First-principles data

## CsBe4P3(001) (space group P4/mmm, tetragonal)
r2SCAN+rVV10 results
surface formation energy: 0.44 J m-2

## Ca3Rh4Ga4 (space group I-43m)
PBEsol results
G-modulus: 36 GPa
E-modulus: 97 GPa

## Cu2InGaTe4 (space group I-4, tetragonal)
r2SCAN results
volume per atom: 28.8 Å³ per atom

## FeB-type TiSi (space group Pnma)
anisotropic Eliashberg theory in r2SCAN results
anisotropic Eliashberg Tc (r2SCAN, with any spin-orbit correction): 0.0 K

## ikunolite (Bi4S3) (space group R-3m, rhombohedral)
r2SCAN+D4 results
four-phonon (4ph) share of scattering among the phonons responsible for heat transport at 300 K from the Peierls–Boltzmann equation in r2SCAN: 16.0 %
Λ at κ_cum/κL = 0.5 (r2SCAN phonon BTE, 300 K): 14.0 nm

## Mn2FeTaO6 (space group R3, rhombohedral), temperature: 300
r2SCAN results
four-phonon (4ph) share of scattering among the phonons responsible for heat transport at 300 K from the Peierls–Boltzmann equation in r2SCAN: 6.5 %
Λ at κ_cum/κL = 0.5 (r2SCAN phonon BTE, 300 K): 54.0 nm

## Cu2Al6O5(BO3)4 (space group Cm, monoclinic)
r2SCAN+U results
G-modulus: 81 GPa
E-modulus: 203 GPa

## Cs2Li3GaO4 (space group Ibam, orthorhombic)
r2SCAN results
net magnetic moment μ: 0.00 Bohr magnetons per atom

## Na4Ba3P4 (space group Immm, orthorhombic)
Kwant, on bands from HSE06 with spin-orbit coupling results
remark: or less, for an indirect gap, without phonons
peak forward tunneling current density: -6 log₁₀ of A/cm²

## Fe3Sn (space group P6_3/mmc, hexagonal)
OFR2 results
volume per atom: 13.6 Å³ per atom
lab value: volume = 13.98 Å³/atom (diffraction)

## Hf2ZrC2 (space group R-3m)
r2SCAN, intrinsic part, bands filled at 300 K results
r2SCAN spin Hall conductivity with spin polarization parallel to the spin current: 93 ħ/e S/cm
spin-Hall conductivity (SHC) at the r²SCAN level: -112 ħ/e S/cm

## CuMg2GaSe4 (space group I-4, tetragonal)
HSE06 results
theoretical energy gap: 2.21 eV

## HgZn3Te4 (space group I-42m, tetragonal), temperature: 300, mass of: Hg, mass: 65.4
Boltzmann equation in r2SCAN+rVV10, with Hg's mass set to 65.4 results
wave-like tunneling fraction of the lattice thermal conductivity at 300 K from the Boltzmann transport equation in r2SCAN with the mass of one element altered: 2.21 %
four-phonon scattering fraction for heat-carrying modes at 300 K from the Boltzmann transport equation with r2SCAN and an altered atomic mass for one element: 31.1 %
phonon mean free path at 50% cumulative lattice thermal conductivity at 300 K (BTE, r2SCAN, one element's mass changed): 128.5 nm
lattice thermal conductivity along the a axis at 300 K from the Boltzmann transport equation in r2SCAN with the atomic mass of one element changed: 5.97 W m-1 K-1
r2SCAN lattice thermal conductivity κ_lat in the b direction at 300 K from the Boltzmann transport equation with one element's mass altered: 5.97 W m-1 K-1
r²SCAN Boltzmann transport lattice thermal conductivity κ_lat along c at 300 K with an artificial mass for one element: 5.29 W m-1 K-1

## SnSe2 (tin(IV) selenide) (space group I-42d, tetragonal)
a photodiode's simulation (drift-diffusion, with HSE06's gap and AMSET on r2SCAN's bands) results
photodetector bandwidth: 7.16 GHz
bandwidth × quantum efficiency: 7.16 GHz
photodiode saturation current density: 526.5 A/cm²
quantum efficiency at a wavelength of 213 nm: 100 %

## LaIn3 (space group Pm-3m), no spin
r2SCAN results
formation energy per atom: -0.59 eV/atom
lab value: LaIn3 (AuCu3 type, Pm-3m): formation enthalpy = -49.94 kcal/mol (298 K, DTA)

## palladosilicide (palladium silicide)
r2SCAN results
G-modulus: 53 GPa
E-modulus: 146 GPa